We ran PET-OMat-S (machine-learned potential) on ordered Sc0.625Al0.375N [#6] (-0.8% (001) biaxial strain) and found that its volume per atom is 10.3 Å3/atom.
When FeO3SeTi2 [#8] is calculated with DFT-PBEsol, the volume per atom is 12.2 Å3/atom.
Experiment gives Fe3PO7 (R3m) a volume of 11.54 Å³/atom (diffraction). When grattarolaite (Fe3PO7) [R3m] is calculated with DFT-r2SCAN (remark: not the ground state), the volume per atom is 11.7 Å3/atom.
We ran PBE+D3(BJ) on ordered MoSe0.75Te1.25 [#6] (-1% (001) biaxial strain) and found that its volume per atom is 22.7 Å3/atom.
We ran DFT (LDA) on Mo2O5 [#65] and found that its volume per atom is 12.7 Å3/atom.
When TiNbGe2Si2 [C2] is calculated with PET-OMAD-S (machine-learned potential), the volume per atom is 14.9 Å3/atom.
We ran DFT-PBE on Li2MnO8V3 [#160] and found that its volume per atom is 10.3 Å3/atom.
We ran DFT-PBE on antiperovskite CMgNi3 and found that its volume per atom is 11.1 Å3/atom.